| Crystal | Space group | System | Functional | Remark | Result | expt. |
|---|---|---|---|---|---|---|
| Sc3As2Te | P-3m1, trigonal | - | HSE06 hybrid DFT | - | density of states within about 0.2 eV of the Fermi level 0.224 states/eV per atom | - |
| NiPdHg2 | P4/mmm, tetragonal | - | TPSS | - | density of states within about 0.2 eV of the Fermi level 0.394 states/eV per atom | - |
| Ba3CaSn2O9 | P-3m1 | -2% biaxial strain in the (10-10) plane | GGA-PBEsol | - | volume 14.8 Å³ per atom | - |
| SiF4 | I-43m, cubic | - | PET-OMat-S+D3(BJ) (machine-learned potential) | - | shear modulus (Hill average) 5.60 GPa; Young's modulus (Hill average) 14.34 GPa; elastic constant C11 14.76 GPa; elastic constant C12 8.91 GPa; elastic constant C44 8.64 GPa; Poisson's ratio (Hill average) 0.280 | - |
| C12H4Cl4S4 | P2_1/c, monoclinic | P = 1 GPa | r2SCAN+D3(BJ)-ATM | - | volume 13.8 Å³ per atom | C12H4Cl4S4 (P21/c) at ambient pressure: volume = 14.94 Å³/atom (123 K, diffraction) |
| SrAgTeF | P4/nmm, tetragonal | - | HSE06 hybrid DFT | - | theoretical smallest direct gap 2.384 eV | - |
| Pb3Sn3S4Se2 | P3m1, trigonal | -3% [11-20] uniaxial strain, lateral dimensions fixed | r2SCAN meta-GGA | - | mean distance to the nearest neighbour 2.860 Å; shortest distance from Pb to its first shell of neighbours 2.875 Å; longest distance from Pb to its first shell of neighbours 3.121 Å | - |
| MnNi6 | C2/m, monoclinic | - | SevenNet-l3i5 (machine-learned potential) | - | lowest optical phonon at the zone centre (negative if imaginary) 111.9 cm⁻¹ | - |
| InGaPAs | Pmn2_1, orthorhombic | - | HSE06@PBE | - | theoretical smallest direct gap 1.190 eV | - |
| N | P6_3/mmc, hexagonal | - | HSE06+D3 | - | theoretical band gap 9.24 eV | N2 (Pa-3): optical gap = 8.5 eV (film, 6 K, VUV absorption) |
| TaSn3Se6Te2 | P-6m2, hexagonal | - | rev-vdW-DF2 | - | formation energy -0.18 eV per atom | - |
| BePbN2 | I-42d, tetragonal | - | MACE-MPA-0 (machine-learned potential) | - | lowest optical phonon at the zone centre (negative if imaginary) 100.2 cm⁻¹ | - |
| COSe | R3m, rhombohedral | constrained to the COS lattice | HSE06+BSE | - | binding energy of the lowest direct exciton 3.286 eV; energy of the lowest bright exciton 4.243 eV | - |
| CaGaAsO | P63mc | +1.5% shear strain between [0001] and [1-100] | HISS | doubtful | mean electron effective mass 0.27 electron masses | - |
| SrFe2Se6 | P-31m, trigonal | - | DFT-LDA | doubtful: the cell's symmetry or starting geometry may have kept it from a lower structure | density of states within about 0.2 eV of the Fermi level 0.787 states/eV per atom; spin polarisation near the Fermi level -2.48 %; largest spin moment on one atom 0.483 μB | - |
| RaNiCl6 | R-3m, rhombohedral | constrained to the RaPdCl6 lattice | GGA-PBEsol | - | elastic constant C44 5.81 GPa; Poisson's ratio (Hill average) 0.379; longitudinal speed of sound in a polycrystal 2.303 km/s; transverse speed of sound in a polycrystal 1.017 km/s; elastic Debye temperature 116.3 K | - |
| Lu2S3 | Pnma, orthorhombic | - | HSEsol | - | theoretical band gap 1.35 eV | Lu2S3 (corundum, R-3c): band gap = 3.18 eV |
| Pd5Cu | P-62m, hexagonal | - | r2SCAN meta-GGA | - | density of states within about 0.2 eV of the Fermi level 1.798 states/eV per atom; shear modulus (Hill average) 38.85 GPa; Young's modulus (Hill average) 108.7 GPa; elastic constant C11 236.7 GPa; elastic constant C12 173.3 GPa; elastic constant C13 130.6 GPa | - |
| columbite-type SnO2 | - | - | r2SCAN+rVV10 | - | volume 11.8 Å³ per atom | SnO2 (P42/mnm): volume = 11.92 Å³/atom (diffraction) |
| Ba2SrRuS6 | I4/m, tetragonal | P = 1.5 GPa | HSE06 hybrid DFT | - | largest spin moment on one atom 0.001 μB | - |
| SeO2 | P42/mbc | -1.2% uniaxial strain along [100] | r2SCAN+D3(BJ) | - | volume 14.5 Å³ per atom | unstrained SeO2 (P42/mbc): volume = 14.58 Å³/atom (139 K, diffraction) |
| AgBiSb2Te4 | Cmmm, orthorhombic | - | HSE06 hybrid DFT | doubtful: it includes the strain energy of another functional's geometry | energy relative to the I4/mmm order -11.96 meV/atom | - |
| PdNi3S4 | P-43m, cubic | - | r2SCAN meta-GGA | - | formation energy -0.23 eV per atom | - |
| Ag3AlB8 | P6/mmm, hexagonal | constrained to the Mg3AlB8 lattice | r2SCAN meta-GGA | - | mean distance to the nearest neighbour 1.992 Å; mean distance from the Ag site to its 12 nearest neighbours 2.524 Å | - |